First-principles data

| crystal | symmetry | case | functional | remark | result | experiment |
|---|---|---|---|---|---|---|
| Ca2O3Sr | P-3m1 | - | r²SCAN | - | lowest zone-center optical phonon frequency (negative if imaginary) 120.0 cm⁻¹; average lattice thermal conductivity at room temperature 9.259 W/mK; basal-plane (⊥ c) lattice thermal conductivity at room temperature 9.762 W/mK; c-axis component of the lattice thermal conductivity tensor at room temperature 8.252 W/mK; average lattice thermal conductivity of the isotopically pure crystal at room temperature 9.343 W/mK | - |
| CoNb2Ti | Imm2 | at the lattice parameters of TiMo2Co | GGA-PBEsol | - | lowest zone-center optical phonon frequency (negative if imaginary) 127.2 cm⁻¹ | - |
| Ga4P2AsSb | P3m1 | +1% uniaxial strain along [1-100] | PET-OMat-S (machine-learned potential) | - | lowest zone-center optical phonon frequency (negative if imaginary) 38.00 cm⁻¹ | - |
| Ta4NiCo | I422 | +1.5% uniaxial strain along [001] | r²SCAN | - | lowest zone-center optical phonon frequency (negative if imaginary) 64.44 cm⁻¹ | - |
| Pt2Mo-type VNi2 | Immm | - | WC | - | lowest zone-center optical phonon frequency (negative if imaginary) 180.0 cm⁻¹ | - |
| antifluorite lithium oxide | - | - | BLYP | - | lowest zone-center optical phonon frequency (negative if imaginary) 413.1 cm⁻¹; mean electronic dielectric constant ε_∞ 2.766; long-wavelength index of refraction (isotropic average) 1.663; refractive index difference n_e − n_o 0.000 | electronic permittivity 2.68 (infrared reflectivity), refractive index 1.644 (at 589 nm, handbook value) |
| Ba4ZnCd | Cmmm | -4.5% biaxial strain in the (001) plane | rev-vdW-DF2 | - | lowest zone-center optical phonon frequency (negative if imaginary) -116.9 cm⁻¹ | - |
| CrNbO6Sr2 | C2/m | uniaxial strain ε = +3% along [010] | GGA-PBEsol | not the ground state | lowest zone-center optical phonon frequency (negative if imaginary) -52.35 cm⁻¹ | - |
| GaIn5S3Se3 | P3m1 | +1.5% (0001) biaxial strain | r²SCAN+D3(BJ) | - | lowest zone-center optical phonon frequency (negative if imaginary) 16.18 cm⁻¹ | - |
| Al4N3P | Pm | +1.5% biaxial strain in the (001) plane | r²SCAN | - | lowest zone-center optical phonon frequency (negative if imaginary) 174.0 cm⁻¹ | - |
| BiOPSr4 | I4mm | - | r²SCAN+D3(BJ)-ATM | - | lowest zone-center optical phonon frequency (negative if imaginary) 59.08 cm⁻¹; mean electronic dielectric constant ε_∞ 7.166; long-wavelength index of refraction (isotropic average) 2.677 | - |
| Pb4Sr | I4/mmm | - | r²SCAN | - | lowest zone-center optical phonon frequency (negative if imaginary) 31.19 cm⁻¹ | - |
| AsIn4N3 | P3m1 | uniaxial strain ∥ [0001]: -3.6%, transverse dimensions constant | r²SCAN | - | lowest zone-center optical phonon frequency (negative if imaginary) 29.57 cm⁻¹ | - |
| GeSe3Zn | R-3 | - | GGA-PBEsol | - | lowest zone-center optical phonon frequency (negative if imaginary) 55.64 cm⁻¹ | - |
| Zr4N | Cmmm | - | MACE-MPA-0 (machine-learned potential) | - | lowest zone-center optical phonon frequency (negative if imaginary) 31.74 cm⁻¹ | - |
| N2NbZr | P4/mmm | sheared by +2.25% between the [110] and [001] axes | r²SCAN | - | lowest zone-center optical phonon frequency (negative if imaginary) 132.3 cm⁻¹ | - |
| AlAs2In2P | Cm | - | r²SCAN | - | lowest zone-center optical phonon frequency (negative if imaginary) 63.32 cm⁻¹; average lattice thermal conductivity at room temperature 20.21 W/mK; average lattice thermal conductivity of the isotopically pure crystal at room temperature 20.25 W/mK | - |
| BiGeSbSe4 | R3m | - | rVV10 | - | lowest zone-center optical phonon frequency (negative if imaginary) 36.69 cm⁻¹ | - |
| In2NiPd | P4/mmm | - | LDA | - | lowest zone-center optical phonon frequency (negative if imaginary) 46.41 cm⁻¹ | - |
| AlB2GaN4 | Amm2 | (001)-plane biaxial strain: -2.25%, cell clamped out of plane | r²SCAN | - | lowest zone-center optical phonon frequency (negative if imaginary) 204.6 cm⁻¹ | - |
| TaNbRu4Pt2 | I4/mmm | - | SevenNet-0 (machine-learned potential) | - | lowest zone-center optical phonon frequency (negative if imaginary) 47.72 cm⁻¹ | - |
| CdCl2H2O2Pb | P3m1 | - | WC | - | lowest zone-center optical phonon frequency (negative if imaginary) 38.31 cm⁻¹ | - |
| BGaP2 | R3m | - | MACE-MPA-0 (machine-learned potential) | - | lowest zone-center optical phonon frequency (negative if imaginary) 118.3 cm⁻¹ | - |
| CsGaHP | P3m1 | - | r²SCAN | - | lowest zone-center optical phonon frequency (negative if imaginary) 71.75 cm⁻¹; mean electronic dielectric constant ε_∞ 6.258; long-wavelength index of refraction (isotropic average) 2.502 | - |